When PdBi2 [Fm-3m, No. 225] is calculated with r2SCAN+rVV10, the mean atomic volume is 25.9 Å^3/atom. In experiments on PdBi2 (I4/mmm), the volume is 24.46 Å³/atom (diffraction). When Li2IrSi [F-43m] is calculated with GGA-PBEsol, the mean atomic volume is 12.0 Å^3/atom. We ran r²SCAN on SrPb3O6 [R3] and found that its mean atomic volume is 15.1 Å^3/atom. We ran r²SCAN on YIrBi [F-43m, No. 216] and found that its mean atomic volume is 24.6 Å^3/atom.